Crystal  Space group  System  experimental value  Method  Remark  Calculated bandgap energy [eV]
Dy4GaSbS9  Aea2  on the r2SCAN structure  band gap 2.58 eV (orthorhombic)  HSE06  4f levels left out  3.13
Sr2CaWO6  P2_1/c  -  optical gap 3.6 eV (at room temperature, from the onset of optical absorption)  B3LYP  -  4.93
Na2CdGe2Se6  Cc  on the r2SCAN+rVV10 structure  -  r2SCAN+rVV10's gap plus its shift to 300 K, by r2SCAN's harmonic phonons, and in part a learned potential's expansion of a structure that it relaxed and DFT didn't  -  1.55
TlBiTe2  R-3m  -  -  PBE0  -  1.32
lithium fluoride  -  -  band gap 13.6 eV (direct, at zone centre)  HSE06+D3  -  12.08
BaSm2ZnO5  Pnma  -  -  PBEsol  4f levels left out  2.98
Bi7O5F11  C2  on the r2SCAN structure  band gap 4.05 eV (UV-vis diffuse reflectance)  PBEsol-1/2  -  5.78
pyrochlore lanthanum hafnium oxide  Fd-3m  -  La2Hf2O7 (Fd-3m): band gap 5.6 eV (film, photoconductivity)  BEEF-vdW  -  4.07
CoB  Pnma  -  band gap 0 eV (a metal, no gap)  optB86b-vdW  -  0.00
Rb4Ge(P2Se6)2  Pca21  on the r2SCAN+rVV10 structure  Rb4Ge(P2Se6)2 (orthorhombic): band gap 2.0 eV  B3LYP  it relaxed far from the starting structure  2.55
tetragonal strontium dicarbide  -  -  -  optB86b-vdW  -  1.59
pyrite-type osmium ditelluride  -  -  -  r2SCAN+rVV10  -  0.00